With r2SCAN meta-GGA, we obtain for As₃Ga₃InP [R3m, no. 160] (ε = +3% along [11̄00], all other strain components zero) (remark: without LO-TO splitting) a highest zone-center phonon frequency of 327 cm⁻¹. Calculations on MoNbTa₂ [Fm3̄m, no. 225] with DFT (PBEsol) (remark: without LO-TO splitting) yield a highest zone-center phonon frequency of 218 cm⁻¹. Calculations on Ag₂Au₂SbSn [I4mm, no. 107] with HSE06 hybrid DFT (remark: without LO-TO splitting) yield a highest zone-center phonon frequency of 138 cm⁻¹. When unstrained TaP (I41md) is measured, the highest zone-centre phonon is 411 cm⁻¹ (single crystal, Raman at room temperature). With optB88-vdW, we obtain for tantalum phosphide (TaP) [I4₁md, no. 109] (-3.6% uniaxial deformation along [001]) (remark: without LO-TO splitting) a highest zone-center phonon frequency of 416 cm⁻¹.